Simulation summary

1. tetragonal Mo5Si3 (I4/mcm): PET-MAD (a learned potential that was trained on r2SCAN), at its own relaxed structure and not DFT's average volume per atom 14.3 Å³ per atom [experiment: volume 14.17 Å³/atom (diffraction)]
2. BaMnO3 (P63mc), on the r2SCAN+U structure: G0W0 from r2SCAN with spin-orbit coupling calculated E_g 3.91 eV